Simulation summary

Compound, Symmetry, Case, expt., Method, Remark, Result
Nd2MgAg2, "P4/mbm, No. 127", -, -, DFT-r2SCAN, -, heat of formation -0.3 eV per atom
MnSiN2, "Pna2_1, No. 33", -, -, DFT-HSE06, -, heat of formation -1.0 eV per atom
Si15O8N14, Cmc21, -, -, DFT-r2SCAN, -, calculated band gap Eg 0.9 eV
Y2Rh6Si, "Fm-3m, No. 225", -, -, DFT-r2SCAN, -, heat of formation -0.8 eV per atom
HfTa2N(1 1 0) surface, "P4/nmm, No. 129", -, -, DFT-r2SCAN, -, surface energy per unit area 2.2 J/m2
TiTa3Si2, "Cmmm, No. 65", -, -, DFT-r2SCAN, -, heat of formation -0.7 eV per atom
AgCuO2, "C2/m, No. 12", -, -, DFT-r2SCAN, -, calculated band gap Eg 0.0 eV
Na2Ho3Ir4Sn4Si6, "P4/mbm, No. 127", -, -, DFT-PBEsol, 4f moments left out, net magnetization 0.0 Bohr magnetons per atom
Rb3W2O8, C2/c, -, -, DFT-r2SCAN, -, heat of formation -2.2 eV per atom
Ba5Ta4O15, C2/m, -, "Ba5Ta4O15 (P-3m1): band gap 3.98 eV (powder, UV-vis diffuse reflectance)", DFT-HSE06, -, calculated band gap Eg 4.7 eV
LiNb2CO2, P-3m1, -, -, DFT-r2SCAN, -, mean specific surface energy of the Wulff polyhedron 1.15 J/m2; area fraction of the dominant facet family in the Wulff shape 66 %; flatness of the equilibrium crystal shape 1.64; elongation of the equilibrium crystal habit 1; Wulff shape sphericity Ψ 0.82; E_form (5 nm NP) -1.763 eV per atom
LaO(NO3), P-62m, (10-10) surface, -, DFT-r2SCAN, -, semi-local DFT ionization potential (IP) 6.92 eV; semi-local DFT electron affinity (EA) 4.69 eV
GeP2S6, "R3, No. 146", -, -, r2SCAN+rVV10, -, heat of formation -0.3 eV per atom
Y2CoAl, "Pnma, No. 62", -, -, DFT-r2SCAN, -, net magnetization 0.0 Bohr magnetons per atom
AuTaO4, "Cmmm, No. 65", -, -, DFT-r2SCAN, -, calculated density 8.73 g/cm³; energy above the lowest-energy combination of other phases 129 meV atom⁻¹; atomisation energy per atom 5.52 eV per atom
BaIn4O7(1 1 2) surface, "Cmcm, No. 63", -, -, DFT-r2SCAN, may be polar, surface energy per unit area 1.1 J/m2
Zn2InGa2As3Te2, C2, -, -, r2SCAN+rVV10, -, heat of formation -0.4 eV per atom
Ti2FeNi, "Fm-3m, No. 225", -, -, DFT-r2SCAN, -, calculated density 6.54 g/cm³; atomisation energy per atom 4.94 eV per atom; Fermi-level density of states 1.129 per eV per atom
La2MgGeO6, "R-3, No. 148", -, -, DFT-HSE06, -, calculated band gap Eg 6.0 eV
Zn3BeTe4, "P6_3mc, No. 186", interstitial H, -, "r2SCAN+rVV10, against HSE06's band edges", -, donor CTL below the CB minimum 1.87 eV; acceptor ionisation energy (EA − EV) 0.76 eV; ionisation energy of the defect's deepest level with respect to the closer band edge 0.76 eV; formation energy of interstitial H⁺ with the Fermi level at the valence band maximum 1.43 eV
Sc6Hf(CN2)2N6, "C2/m, No. 12", -, -, DFT-r2SCAN, -, net magnetization 0.0 Bohr magnetons per atom
BS(0001) surface, "P-3c1, No. 165", -, -, r2SCAN+rVV10, -, ionization potential 5.8 eV
NaRuO3, "P-31c, No. 163", -, -, DFT-r2SCAN, -, volume per atom 12 Å3/atom
KZr2V3O12, R-3c, -, -, DFT-HSE06, -, calculated band gap Eg 4.4 eV
Ga2P2HCl, "P2_1/m, No. 11", -, -, r2SCAN+rVV10, -, net magnetization 0.0 Bohr magnetons per atom
Ti2Au2BN, "P-3m1, No. 164", -, -, DFT-r2SCAN, -, net magnetization 0.0 Bohr magnetons per atom
Cr2SbO6(1 1 0) surface, "P4_2/mnm, No. 136", -, -, DFT-r2SCAN, -, surface energy per unit area 1.2 J/m2
Li2SnF6, P-31m, -, -, r2SCAN+rVV10, -, calculated density 4.35 g/cm³; energy above the lowest-energy combination of other phases -83 meV atom⁻¹; atomisation energy per atom 4.34 eV per atom
ScTi3Sn7SbO16, "P2/m, No. 10", -, -, DFT-r2SCAN, -, heat of formation -2.2 eV per atom
BeGaAlGeN4, "Pc, No. 7", -, -, DD-RSH-CAM with spin-orbit coupling, -, calculated band gap Eg 5.3 eV
InNHF, Pmn21, -, -, HSE06+D3, -, calculated min. direct gap 2.43 eV; calculated band gap with SOC 2.43 eV; calculated density 5.55 g/cm³; energy above the lowest-energy combination of other phases 53 meV atom⁻¹
Nb4SeS7(0001) surface, "P-3m1, No. 164", -, -, r2SCAN+rVV10, -, workfunction 6.0 eV